Simulation summary

anatase-type zirconium oxide (space group I4_1/amd) by GW (G₀W₀@PBEsol) → calculated smallest direct gap 5.896 eV [experiment: ZrO2 (monoclinic, P21/c): smallest direct gap 5.3 eV (electron energy loss spectroscopy)]
SnScSbTe4, sheet by revTPSS → calculated smallest direct gap 0.639 eV
TeCrO6 (space group Pm) by PBE+D3(BJ) → calculated smallest direct gap 1.234 eV
cubic strontium titanium oxide, ε_biax = +1.6% in the (001) plane, all other strains zero by GGA-PBE → calculated smallest direct gap 2.104 eV [experiment: unstrained SrTiO3 (cubic perovskite, Pm-3m): smallest direct gap 3.75 eV]